PET-MAD-S 1.6 (machine-learned potential) gives ordered CaSe0.8Te0.2 (No. 87) a formation enthalpy of -2.23 eV/atom.
hybrid DFT (HSE06) gives Hf6PtSe2 (No. 189) (remark: doubtful: it includes the strain energy of another functional's geometry) a formation enthalpy of -0.76 eV/atom.
optB88-vdW gives Fe5Ir (No. 123) (remark: doubtful: it includes the strain energy of another functional's geometry) a formation enthalpy of -0.02 eV/atom.
MS-B86bl predicts that AgPtCuAl5 (No. 63) (remark: doubtful: it includes the strain energy of another functional's geometry) has a formation enthalpy of -0.28 eV/atom.
r2SCAN+D3(BJ)-ATM gives Zr2TaSnSe8 (No. 6) a formation enthalpy of -1.10 eV/atom.
DFT (r2SCAN) predicts that HfNbVMoO6 (No. 146) (remark: doubtful: the run may have ended in a false, metastable or unconverged electronic or spin state) has a formation enthalpy of -2.55 eV/atom.
DFT-PBEsol predicts that PtAu3 (No. 47) has a formation enthalpy of 0.03 eV/atom.
PET-OMat-S (machine-learned potential) predicts that ordered Zn0.5Mg0.5S0.75Se0.25 (No. 25) has a formation enthalpy of -1.07 eV/atom.
DFT (r2SCAN) gives YF3 (No. 165) a formation enthalpy of -4.47 eV/atom. Experiment gives YF3 (Pnma) a formation enthalpy of -1718 kJ/mol (at 298 K).
r2SCAN+D3(BJ) predicts that YCuBi2 (No. 129) has a formation enthalpy of -0.50 eV/atom.
hybrid DFT (HSE06) gives Mo3Cr (No. 123) (remark: doubtful: it includes the strain energy of another functional's geometry) a formation enthalpy of 0.31 eV/atom.
DFT (r2SCAN) gives TaMoWReSe8 (No. 25) (remark: doubtful: it includes the strain energy of another functional's geometry) a formation enthalpy of -0.61 eV/atom.
PET-OMAD-S (machine-learned potential) gives ordered IrBiTe0.75S0.25 (No. 146) a formation enthalpy of -0.20 eV/atom.
DFT-PBEsol gives CaMg3Cu3 (P63/m) a formation enthalpy of -0.04 eV/atom.
r2SCAN+rVV10 gives Ti2Ni (No. 227) a formation enthalpy of -0.29 eV/atom. As measured, it has a formation enthalpy of -83.68 kJ/mol (298 K).
hybrid DFT (HSE06) gives Rb2PdH2 (No. 139) (remark: doubtful: it includes the strain energy of another functional's geometry) a formation enthalpy of -0.31 eV/atom.
WC gives CsKLaBiSe4 (No. 10) a formation enthalpy of -1.27 eV/atom.
r2SCAN+D3(BJ)+SOC predicts that BaAgBiSe3 (No. 11) (remark: doubtful: it includes the strain energy of another functional's geometry) has a formation enthalpy of -0.98 eV/atom.
r2SCAN+D3(BJ)-ATM gives ZrVSb (No. 139) a formation enthalpy of -0.56 eV/atom.
hybrid DFT (HSE06) predicts that LaRu2Ge2 (No. 139) (remark: doubtful: it includes the strain energy of another functional's geometry) has a formation enthalpy of -0.83 eV/atom.
PET-MAD-S 1.6 (machine-learned potential) gives TaW2SnS8 (No. 8) (remark: doubtful: it includes the strain energy of another functional's geometry) a formation enthalpy of -0.77 eV/atom.
DFT (r2SCAN) gives ordered Cd0.25Hg0.75S0.25Te0.75 (No. 38) a formation enthalpy of -0.29 eV/atom.
hybrid DFT (HSE06) predicts that Zr2PdZn2 (P4/mbm) (remark: doubtful: it includes the strain energy of another functional's geometry) has a formation enthalpy of -0.42 eV/atom.
DFT-PBEsol predicts that HfB (Cmcm) has a formation enthalpy of -0.77 eV/atom. Experiment gives HfB (phase not stated) a formation enthalpy of -47 kcal/mol (298 K).
DFT-PBEsol predicts that CuGaSeTe (No. 24) has a formation enthalpy of -0.34 eV/atom.
vdW-DF2 predicts that SrGa5 (No. 191) (remark: doubtful: it includes the strain energy of another functional's geometry) has a formation enthalpy of -0.13 eV/atom.
hybrid DFT (HSE06) gives ordered AgAl0.75In0.25Se2 (No. 5) a formation enthalpy of -0.72 eV/atom.
hybrid DFT (HSE06) gives ordered Ba0.25Sr0.75O (No. 38) (remark: doubtful: two programs disagree under PBEsol) a formation enthalpy of -2.62 eV/atom.
rVV10 predicts that Ti2MnSe4S2 (No. 12) has a formation enthalpy of -0.97 eV/atom.
DFT (r2SCAN) gives ordered Ba0.5Sr0.5Cd1.5Hg0.5 (No. 160) a formation enthalpy of -0.36 eV/atom.
DFT-PBEsol gives LaY3Hf4O14 (No. 166) a formation enthalpy of -3.68 eV/atom.
SevenNet-l3i5 (machine-learned potential) gives CsPbInBr6 (No. 149) a formation enthalpy of -1.21 eV/atom.